Calculated properties

SrZn2AlSi (space group Imm2), on the lattice of CaZn2AlSi / optB86b-vdW / density of states within about 0.2 eV of the Fermi energy 0.199 states/eV per atom
HfTa₂V₃C₆ (space group #99) / HSE06 / calculated band gap 0.0 eV
CsRb3N6I2 (space group P4) / PBEsol / GH 9.26 GPa / aggregate Young's modulus Y (VRH) 23.30 GPa / maximum phonon frequency at Γ (simulation cell) 2095 cm-1 / mixing energy relative to Rb₂N₃I and Cs₂N₃I in the P4/mbm structure 2.539 meV/atom / polycrystalline Poisson's ratio ν (Hill average) 0.257 / polycrystalline longitudinal sound velocity 2.739 km/s
Mg₂EuAs₂ (space group #164), biaxial ε∥ = -1%, (0001) plane / CHGNet 0.3.0 (machine-learned potential) / softest optical mode frequency at q = 0 (negative if unstable) 71.96 cm-1
wurtzite AlSb (space group P63mc), -2.25% biaxial strain in the (0001) plane / HSE06 / calculated band gap 1.5 eV [observed: unstrained AlSb (F-43m): band gap = 1.68 eV (27 K)]
PdMn₇ (space group #225), biaxial ε∥ = -2%, (001) plane / HISS / calculated band gap 0.0 eV
Au₂CuSn (space group #160), -1.5% biaxial strain parallel to (10-10), zero out-of-plane strain / r2SCAN / density of states within about 0.2 eV of the Fermi energy 0.320 states/eV per atom / Fermi velocity averaged over the Fermi surface 10.48 10⁵ m/s / strain energy 6.292 meV/atom / average in-plane stress (tensile positive) -3.604 GPa
SrRhSn (space group #129) / HSE06 / density of states within about 0.2 eV of the Fermi energy 0.498 states/eV per atom / GH 31.91 GPa / aggregate Young's modulus Y (VRH) 79.66 GPa / elastic constant C11 116.0 GPa / elastic constant C12 44.58 GPa / elastic constant C13 30.31 GPa
Mg₂ZnNi (space group #123) / PBEsol / product of resistivity and electron mean free path in the ab plane 9.264 10⁻¹⁶ Ω m² / c-axis resistivity scaling figure of merit (ρ0λ) 9.049 10⁻¹⁶ Ω m² / polycrystalline Poisson's ratio ν (Hill average) 0.300 / polycrystalline longitudinal sound velocity 5.125 km/s / vt (polycrystal) 2.737 km/s / θD from elastic constants 367.7 K
LuScO₃ (space group #11) / PET-OMat-S (machine-learned potential) / softest optical mode frequency at q = 0 (negative if unstable) 106.9 cm-1
Y6Al2N (space group Fm-3m) / PBEsol (remark: without LO-TO splitting) / maximum zone-center phonon frequency (no LO-TO splitting) 423 cm-1
Y₂Ir₃Ga (space group #166) / r2SCAN / formation enthalpy -0.9 eV/atom
ZrWSn2Se8 (space group C2/m) / PBEsol / vt (polycrystal) 1.611 km/s / θD from elastic constants 181.5 K
MoW5Ru2C2N2 (space group C2) / r2SCAN / density 14.50 g/cm^3 / mean distance to the closest neighbouring atom 2.091 Å / unit-cell edge length a 5.900 Å / unit-cell parameter b 8.356 Å / c 5.900 Å / angle between the a and c axes of the conventional cell 90.93 deg
Al4Se3SH4 (space group P1) / optB88-vdW (remark: doubtful: the cell and its end members may not have kept one structure) / mixing energy relative to AlSeH and AlSH in the P1 structure 4.087 meV/atom
Hf₃ZrC₂N₂ (space group #99), at the lattice parameters of Hf₃TiC₂N₂ / PBEsol / phonon-limited in-plane resistivity ρab at 300 K 8.701 uOhm cm / c-axis resistivity due to electron-phonon scattering at 300 K 19.62 uOhm cm / electron-phonon coupling strength λ 0.336 / electronic mean free path ℓ at 300 K 13.62 nm
PtRuCuAl (space group #131) / optPBE-vdW / density of states within about 0.2 eV of the Fermi energy 0.949 states/eV per atom / spin polarisation near the Fermi level -13.35 % / highest spin moment of any atom 0.394 μB
Ca3AuN (space group Pm-3m), -1.2% uniaxial strain along [001] / optB88-vdW (remark: without LO-TO splitting) / maximum zone-center phonon frequency (no LO-TO splitting) 366 cm-1
BaAu₂Ni (space group #166) / HSE06 / density of states within about 0.2 eV of the Fermi energy 0.444 states/eV per atom / Fermi velocity averaged over the Fermi surface 6.380 10⁵ m/s
LaZnIn₂ (space group #123) / HISS / density of states within about 0.2 eV of the Fermi energy 0.286 states/eV per atom / Fermi velocity averaged over the Fermi surface 8.932 10⁵ m/s
La₂PSe (space group #123) / optPBE-vdW / V/N 28 Å3/atom
TiTaZn₄ (space group #123), at the lattice parameters of TiVZn₄ / r2SCAN+SOC / calculated band gap 0.0 eV
Ta₄Nb₇Mo (space group #139) / SevenNet-0 (machine-learned potential) / GH 12.02 GPa / aggregate Young's modulus Y (VRH) 35.33 GPa / maximum phonon frequency at Γ (simulation cell) 164.9 cm-1 / mixing energy relative to TaMo₂ and TaNb₂ in the P4/mmm structure -28.46 meV/atom / polycrystalline Poisson's ratio ν (Hill average) 0.470 / polycrystalline longitudinal sound velocity 4.317 km/s
stannite-type Cu₂ZnGeS₄, +2.4% [001] uniaxial strain / HISS / V/N 19 Å3/atom
LuScAs₂O₈ (space group #119), sheared by +4.5% between the [001] and [100] axes / optB88-vdW / strain energy 6.281 meV/atom / σ_shear 3.308 GPa
TiBiS₂ (space group #187) / r2SCAN (remark: without LO-TO splitting) / maximum zone-center phonon frequency (no LO-TO splitting) 389 cm-1
Al₃BN₂As₂ (space group #8) / PBEsol (remark: without LO-TO splitting) / maximum zone-center phonon frequency (no LO-TO splitting) 794 cm-1
HfRuNiSi2 (space group I-4m2) / HISS / softest optical mode frequency at q = 0 (negative if unstable) 121.0 cm-1
Ba₂Ag₅BiSe₃S₃ (space group #8) / r2SCAN / V/N 25 Å3/atom
NiAl₂ (space group #140) / PBEsol / c-axis resistivity scaling figure of merit (ρ0λ) 12.95 10⁻¹⁶ Ω m²
CsRbH₄N₂ (space group #6) / HSE06 / calculated band gap 3.3 eV
Ba₂FeO₂F₂ (space group #139) / HSE06 / elastic constant C44 35.71 GPa / highest spin moment of any atom 3.605 μB / polycrystalline Poisson's ratio ν (Hill average) 0.307 / polycrystalline longitudinal sound velocity 4.968 km/s / vt (polycrystal) 2.624 km/s / θD from elastic constants 337.7 K